Simulation summary

(1 0 0)-oriented PdNi2 surface (Immm), 6.6 Å thick film by PBE -> surface energy per unit area 1.87 J/m²
CdZn4Se5 (R3m), (11-20) surface, 4.0 Å film by LDA -> VBM depth below vacuum 5.86 eV
B20 RuSi by PBE -> a-axis length 4.735 Å, density ρ 8.082 g/cm3, avg. NN distance rNN 2.393 Å, minimum atomic pair distance r_min 2.393 Å; vs lab value: a = 4.701 Å (powder), density 8.25 g/cm³ (FeSi type)
SnSi5Ge6 (Pmm2) by PBEsol -> a-axis length 3.992 Å, unit-cell parameter b 12.00 Å, cell parameter along the c axis 5.627 Å
KLaZrSnO6 (I4/mmm) by PBEsol (remark: doubtful: it includes the strain energy of another functional's geometry) -> mixing energy relative to KLaSn2O6 and KLaZr2O6 in the P4/mmm structure -19.47 meV atom⁻¹
TiSiO4 (P2) by r2SCAN -> calculated widest band gap in the vicinity of the Fermi level 4.457 eV, calculated HOMO-LUMO energy gap ΔEHL 4.457 eV
(10-10)-oriented RhCo surface (R-3m), 4.6 Å thick film by PBE -> net spin moment 1.38 μB per atom
(0001)-oriented alpha-Ga2O3 surface (R-3c), 4.5 Å thick film by HSE06@PBE -> calculated bandgap energy 3.90 eV; vs lab value: bulk Ga2O3 (α, corundum, R-3c): band gap 5.1 eV
Lu2TaNbO8 (P2) by PBEsol -> volume per atom 11.7 Å³ per atom
(10-10)-oriented ZrN surface (P63/mmc), 11.1 Å thick film by revPBE -> calculated bandgap energy 0.00 eV; vs lab value: bulk ZrN (Fm-3m): band gap 0 eV (a metal, no gap)
(1 0 0)-oriented ZrNiSi2 surface (Pmn21), 5.8 Å thick film by PBEsol -> surface energy per unit area 1.67 J/m²
Fe2P-type Pd2Si, aluminum at the silicon position (AlSi) (site 2 of 2), doped with 16.7% aluminum by PBEsol -> density of states within about 0.4 eV of the Fermi energy 0.296 states/eV per atom
(1 0 0)-oriented alpha-MgH2 surface, 20.1 Å thick film by r²SCAN+D3(BJ)-ATM -> surface energy per unit area 0.75 J/m²
Ge2N2O (Cmc21) by PBE -> volume per atom 14.3 Å³ per atom; vs lab value: volume 13.68 Å³/atom (diffraction)
chalcopyrite AgInS2 by PBEsol -> a-axis length 5.801 Å, cell parameter along the c axis 11.34 Å; vs lab value: a = 5.876, c = 11.201 Å (X-ray diffraction)
(1 0 0)-oriented GePb2 surface (I-4m2), 9.3 Å thick film by PET-OMAD-S (machine-learned potential) -> surface energy per unit area 0.13 J/m²
Cu2CoSnS4 (I-42m) by WC -> largest atomic spin magnetic moment 2.065 μ_B
Si4GeC3 (P-43m), antimony at the carbon position (SbC), sublattice concentration 1/12 by PBE -> a-axis length 4.776 Å, average distance from the dopant site to its 4 nearest neighbors 2.498 Å, change in average atomic volume 5.853 %
(11-20)-oriented ZrSiC2 surface (P3m1), 8.3 Å thick film by LDA -> electron work function 4.23 eV
PdTa2S2Se4 (C2/m), 2D sheet, 2-layer by PBE+D3(BJ) -> avg. NN distance rNN 2.465 Å, thickness d from the bottommost to the topmost atom 10.03 Å, average layer spacing d_avg 6.033 Å
(0 0 1)-oriented fcc Ni surface, 15.8 Å thick film by PBE -> electron work function 4.92 eV; vs lab value: work function 5.22 eV ((001) face)
(11-20)-oriented YScO3 surface (R3c), 8.3 Å thick film by LDA -> VBM depth below vacuum 6.28 eV
Hf4Sc2FeSb2 (Amm2) by MACE-MPA-0 (machine-learned potential) -> E_form -0.41 eV per atom
Mg4Se3Te (Cm) by TASK -> calculated bandgap energy 4.40 eV
Ti2CN (R-3m) by vdW-DF2 -> density of states within about 0.4 eV of the Fermi energy 0.324 states/eV per atom
(11-20)-oriented CSi3 surface (P3m1), 6.8 Å thick film by PBE+D3(BJ) -> electron affinity χ 4.50 eV
pyrochlore La2Ti2O7 (Fd-3m), aluminum at the titanium position (AlTi), sublattice concentration 1/8 by PET-OMat-S (machine-learned potential) -> substitution energy E_sub 2.42 eV
(1 1 0)-oriented TiRuNiAl surface (P4mm), 6.4 Å thick film by LDA -> electron work function 4.83 eV
CdI2-type HfSe2, 2D sheet, 1 monolayer by LDA -> electron effective mass m* 0.30 m0
(10-10)-oriented Zn2SSe surface (P63mc), 6.8 Å thick film by PBE -> avg. NN distance rNN 2.310 Å, height difference between the highest and lowest nuclei in the film 6.386 Å, minimum atomic pair distance r_min 2.271 Å
Cs4SnPbCl12 (P4/mmm) by PBEsol -> density ρ 3.828 g/cm3, avg. NN distance rNN 2.752 Å, a-axis length 7.328 Å, cell parameter along the c axis 10.36 Å, mean separation ⟨d⟩ between lead and its 6 closest neighbors 2.537 Å, mean separation ⟨d⟩ between tin and its 6 closest neighbors 2.449 Å
TiSi (Cmmm) by r2SCAN -> density of states within about 0.4 eV of the Fermi energy 0.526 states/eV per atom